DFT results

polar o-HfO2 with 6.25% of the cations replaced by Y and 1.56% of the O sites left vacant as compensation ((111) film at +1% biaxial strain, one quasi-random Hf30Y2O63 cell) was studied in r2SCAN meta-GGA (remark: not checked against measurements), where its lattice constant a equals 5.280 Å, its lattice constant b equals 5.068 Å and its lattice constant c equals 5.109 Å.
SrSnO3 perovskite ((110) film at 0% biaxial strain, space group P-1, pseudocubic axes a ≤ b) was studied in DFT-LDA (remark: not checked against measurements; functionals give different space groups), where its lattice constant a equals 4.001 Å, its lattice constant b equals 4.010 Å, its lattice constant c equals 4.006 Å, its volume per formula unit equals 64.26 Å³, its mean bond angle at the anions that join octahedra equals 155.7 degrees and its largest deviation of a cell angle from 90° equals 0.1 degrees.
BaZrO3 perovskite ((001) film at -1% biaxial strain, space group I4/mcm, pseudocubic axes a ≤ b) was studied in DFT-LDA (remark: not checked against measurements), where its lattice constant a equals 4.104 Å, its lattice constant b equals 4.104 Å, its lattice constant c equals 4.184 Å, its volume per formula unit equals 70.47 Å³ and its mean bond angle at the anions that join octahedra equals 170.2 degrees.
Within r2SCAN meta-GGA, rock salt Al0.67Sc0.33N with Zn on 4.17% of the cation sites and Ti on 4.17% of the cation sites (stress-free, one quasi-random Al28Sc16Ti2Zn2N48 cell) (remark: not checked against measurements) is found to have a lattice constant a of 4.238 Å.
Sc/Mo co-substituted anatase TiO2 with 2 Sc and 1 Mo on the Ti sublattice per 16 f.u. (lowest arrangement found, stress-free, space group P-4m2, the ideal anatase cell's axes a ≤ b) was studied in r2SCAN+rVV10 (remark: not checked against measurements), where its lattice constant a equals 3.796 Å, its lattice constant b equals 3.796 Å, its lattice constant c equals 9.673 Å and its volume per formula unit equals 34.85 Å³.
RP-phase Ca2TiO4 ((001) film at -2% biaxial strain, space group Pbca, the ideal Ruddlesden-Popper cell's axes a ≤ b) was studied in DFT (PBEsol) (remark: not checked against measurements), where its lattice constant a equals 3.737 Å, its lattice constant b equals 3.737 Å, its lattice constant c equals 12.065 Å, its volume per formula unit equals 84.27 Å³ and its mean bond angle at the anions that join octahedra equals 154.4 degrees.
h-BN-like AlN with 16.7% Nd substitution on the cation sublattice, layers constrained to be planar (stress-free, one quasi-random Al40Nd8N48 cell) was studied in DFT-LDA (remark: not checked against measurements), where its lattice constant a equals 3.414 Å and its lattice constant c equals 4.391 Å.
Ruddlesden-Popper Ca3Ti2O7 ((001) film at 0% biaxial strain, space group Cmc21, the ideal Ruddlesden-Popper cell's axes a ≤ b) was studied in DFT (PBEsol) (remark: not checked against measurements), where its lattice constant a equals 3.827 Å, its lattice constant b equals 3.827 Å, its lattice constant c equals 19.253 Å, its volume per formula unit equals 140.97 Å³ and its mean bond angle at the anions that join octahedra equals 155.8 degrees.
Within r2SCAN meta-GGA, polar o-Hf0.5Zr0.5O2 with 12.5% of the cations replaced by Sm and 3.12% of the O sites left vacant as compensation (stress-free, one quasi-random Hf14Zr14Sm4O62 cell) (remark: not checked against measurements; the polar phase is strongly distorted) is found to have a lattice constant a of 5.249 Å, a lattice constant b of 5.120 Å and a lattice constant c of 5.159 Å.
Within r2SCAN+rVV10, wurtzite AlN with Sr on 12.5% of the cation sites and Ge on 12.5% of the cation sites (stress-free, one quasi-random Al36Sr6Ge6N48 cell) (remark: not checked against measurements) is found to have a lattice constant a of 3.211 Å and a lattice constant c of 5.151 Å.
wurtzite Al0.75Sc0.25N with Mg on 18.8% of the cation sites and compensating vacancies on 6.25% of the N sites (stress-free, one quasi-random Al27Sc12Mg9N45 cell) was studied in HSE06 hybrid DFT (remark: not checked against measurements), where its lattice constant a equals 3.334 Å and its lattice constant c equals 4.826 Å.
Within r2SCAN+rVV10, zb-Zn0.67Mg0.33O:Be with Be on 16.7% of cation sites (stress-free, one quasi-random Zn24Mg16Be8O48 cell) (remark: not checked against measurements) is found to have a lattice constant a of 4.415 Å.
wurtzite Al0.75Sc0.25N with 8.33% Lu on the cation sublattice (stress-free, one quasi-random Al32Sc12Lu4N48 cell) was studied in HSE06 hybrid DFT (remark: not checked against measurements), where its lattice constant a equals 3.278 Å and its lattice constant c equals 5.020 Å.
Within DFT (PBEsol), WC-type molybdenum monophosphide is found to have a lattice constant a of 3.207 Å and a lattice constant c of 3.173 Å. Experiment gives it a = 3.23 Å (hP2).
(Al, F) co-doped anatase TiO2 (2 Al_Ti + 2 F_O in 8 f.u.) (lowest arrangement found, stress-free, space group P2221, the ideal anatase cell's axes a ≤ b) was studied in r2SCAN+rVV10 (remark: not checked against measurements), where its lattice constant a equals 3.734 Å, its lattice constant b equals 3.734 Å, its lattice constant c equals 9.524 Å, its volume per formula unit equals 33.20 Å³ and its largest deviation of a cell angle from 90° equals 0.1 degrees.
As4 Mg1 Rh6 [P-6m2] was studied in r2SCAN meta-GGA, where its lattice constant a equals 7.288 Å and its lattice constant c equals 3.626 Å. Experiment gives As4 Mg1 Rh6 (P-6m2) a = 7.271, c = 3.612 Å (diffraction).